DFT results

crystal & space group & functional & V/N [Å3/atom] & experiment \\
\hline
monoclinic Pb$_{3}$Ga$_{4}$Al$_{6}$HfO$_{20}$ & C2/m, monoclinic & r2SCAN & 13 & - \\
perovskite HoGaO$_{3}$ & - & r2SCAN & 11 & - \\
monoclinic Pt$_{5}$Hf$_{4}$GeS$_{20}$ & C2/m, monoclinic & r2SCAN+rVV10 & 21 & - \\
orthorhombic Ti$_{3}$TaFe$_{2}$NiIrAs$_{4}$ & Pmm2, orthorhombic & r2SCAN & 15 & - \\
LiAg2SbSeS3 & Pc & r2SCAN & 24 & - \\
hexagonal ordered Ta$_{0.5}$Nb$_{0.5}$N & P6$_{3}$mc, hexagonal & r2SCAN & 11 & - \\
orthorhombic Bi$_{2}$S$_{3}$ & Pnma, orthorhombic & HSE06+D3 & 24 & volume 25.36 Å³/atom (diffraction) \\
orthorhombic TiOBr$_{2}$ & Imm2, orthorhombic & HSE06+D3 & 21 & - \\
orthorhombic TiRu$_{2}$O$_{6}$ & P2$_{1}$2$_{1}$2, orthorhombic & r2SCAN & 11 & - \\
orthorhombic Hf$_{3}$ZnN & Cmcm, orthorhombic & r2SCAN & 16 & - \\
tetragonal CdMn$_{3}$In$_{8}$O$_{16}$ & P$\bar{4}$m2, tetragonal & r2SCAN+U & 13 & - \\
hexagonal Ti$_{3}$CrC$_{4}$ & P6$_{3}$/mmc, hexagonal & r2SCAN & 10 & - \\
Ba3La2Ge2Se4 & P63/mmc & r2SCAN+rVV10 & 31 & - \\
rhombohedral Th$_{2}$CN & R$\bar{3}$m, rhombohedral & r2SCAN & 18 & - \\
monoclinic Ca$_{2}$InAl$_{2}$Si$_{3}$O$_{12}$F & P2$_{1}$/m, monoclinic & r2SCAN & 11 & - \\
orthorhombic Na$_{2}$H & Ibam, orthorhombic & r2SCAN+rVV10 & 27 & - \\